DFT results

Compound  Symmetry  System  lab value  Method  Result
LiSbSe2  -  Cl substituting for Se (6-fold site) in a sheet, 1 in 16  -  PBEsol  a-axis length 3.994 angstrom; height difference Δz between the highest and lowest atoms 8.532 angstrom; average distance from the dopant site to its 6 nearest neighbors 2.929 angstrom; relative variation of the area per atom 1.570 %
CSi3  P3m1  -  -  PBEsol  a-axis length 3.373 angstrom; lattice constant c 5.905 angstrom; mass per unit volume 2.747 g/cm^3; average distance from each atom to its closest neighbor 2.023 angstrom; shortest interatomic contact 1.916 angstrom
L12 LaPd3  Pm-3m  -  a = 4.225 Å (diffraction)  PBE  a-axis length 4.231 angstrom; mass per unit volume 10.05 g/cm^3; average distance from each atom to its closest neighbor 2.991 angstrom; shortest interatomic contact 2.991 angstrom
Bi2CdGe  P-4m2  Sn substituting for Bi, 6.25% Sn  -  LDA  a-axis length 4.285 angstrom; lattice constant c 5.771 angstrom; average distance from the dopant site to its 4 nearest neighbors 2.975 angstrom; ΔV_atom/V_atom -0.609 %
AgAlTe2  R-3m  Sb substituting for Te, 1 in 14  -  PBEsol  a-axis length 4.050 angstrom; lattice constant c 20.04 angstrom; average distance from the dopant site to its 6 nearest neighbors 2.840 angstrom; ΔV_atom/V_atom -0.293 %
Cu2O  Pn-3m  -  a = 4.26 Å (cubic)  PBE  a-axis length 4.300 angstrom
Cl6Cs2InLi  Fm-3m  -  -  PBEsol  a-axis length 10.21 angstrom
Ta2AsP  Imm2  -  -  PBE  a-axis length 3.380 angstrom; unit-cell parameter b 3.421 angstrom; lattice constant c 11.60 angstrom; mass per unit volume 11.58 g/cm^3; average distance from each atom to its closest neighbor 2.561 angstrom; shortest interatomic contact 2.532 angstrom
GeSi3  P3  As substituting for Ge (site 3 of 3), 1 in 9  -  PBE  a-axis length 6.754 angstrom; lattice constant c 6.421 angstrom; average distance from the dopant site to its 4 nearest neighbors 2.477 angstrom; ΔV_atom/V_atom 0.030 %
CF3ORb  P21/c  N substituting for O, 1 in 4  -  r2SCAN  a-axis length 5.838 angstrom; unit-cell parameter b 7.383 angstrom; lattice constant c 8.744 angstrom; average distance from the dopant site to its nearest neighbor 1.304 angstrom; ΔV_atom/V_atom 1.465 %
HfZrH4  Imma  Ta substituting for Zr (site 2 of 2), 1 in 4  -  r2SCAN  a-axis length 6.420 angstrom; unit-cell parameter b 10.11 angstrom; lattice constant c 6.437 angstrom; average distance from the dopant site to its 8 nearest neighbors 1.975 angstrom; ΔV_atom/V_atom -2.286 %
Ge4SiSn3  P-43m  Al substituting for Sn, 1 in 12  -  PBE  a-axis length 6.028 angstrom; average distance from the dopant site to its 4 nearest neighbors 2.516 angstrom; ΔV_atom/V_atom -1.407 %